Calculated properties

compound	symmetry	system	theory	remark	electron affinity [eV]	observed
lead chloride	-	freestanding sheet	PBE	-	4.29	-
sodium iodide	-	(110)-oriented film, approximately 11 Å thick, with Ag on the outermost Na sites	PBEsol	-	4.53	-
cubic ordered Sn0.5Ge0.5 (110) surface	F-43m	H-passivated thin film, t = 8.6 Å	r2SCAN	-	3.62	-
GeSb2Se4	R3m	sheet, 1 layer	rev-vdW-DF2	doubtful	4.97	-
zinc-blende indium nitride (110) surface	-	8.9 Å thick layer	AM05	-	4.60	InN (P63mc): electron affinity = 5.8 eV (approximate)
monoclinic magnesium cadmium mercury telluride (Mg2CdHgTe4)	Cm	(010) surface, 7.0 Å thick layer	HSE06@PBE	-	3.56	-
trigonal zinc silicon nitride (11-20) surface	P3m1	13.8 Å thick layer	HSE06@PBE	-	3.70	-
Ga3PAs2	Imm2	(010) surface, 12.0 Å film	r2SCAN	-	3.95	-
monoclinic Ga2GeSiO7 (010) surface	Cm	4.1 Å thick layer	PBE+D3(BJ)	-	5.52	-
β-gallium oxide (100) surface	C2/m	17.9 Å thick layer	PBE	-	4.81	electron affinity = 4 eV (single crystal, (100) face, photoemission spectroscopy)
CaSnO3	Pnma	(001) surface, 8.4 Å film	PBE	-	4.74	-
GaAl2As3	Imm2	(100) surface, 6.1 Å film	PBE+D3(BJ)	-	4.90	-
GaAlAs2	-	(11-20) film, about 8 Å thick ({110} on the underlying cubic axes)	PBEsol	-	4.21	-
Ga2TeSe	P-3m1	sheet, 1 layer	PBE+D3(BJ)	doubtful	3.81	-
AgAlTe2	I-42d	(110) surface, 8.8 Å film	HSE06@PBE	-	3.71	-
orthorhombic ordered AlP0.4As0.6 (100) surface	Imm2	7.9 Å thick layer	PBE+D4	-	4.34	-
rhombohedral scandium aluminate (11-20) surface	R3c	10.2 Å thick layer	PBE	-	2.78	-
monoclinic zinc germanium nitride (010) surface	P21/c	6.4 Å thick layer	HSE06@PBE	-	3.89	-
orthorhombic sodium aluminate (010) surface	Pna21	7.1 Å thick layer	PBEsol	-	2.79	-
trigonal ZrSSe	P3m1	freestanding sheet, 2 layers thick	PBE+D3(BJ)	doubtful	5.26	-
1T-hafnium diselenide	P-3m1	freestanding sheet, 2 layers thick	r2SCAN	-	5.03	-
wurtzite MgTe	P63mc	(10-10) surface, 7.9 Å film	PBE+D3	-	3.33	-
monoclinic In4TeSSe2	Cm	freestanding sheet, 2 layers thick	PBE+D3(BJ)	doubtful	4.81	-
Pb2SnSeTe2	P-3m1	(10-10) surface, 15.7 Å film	LDA	-	4.15	-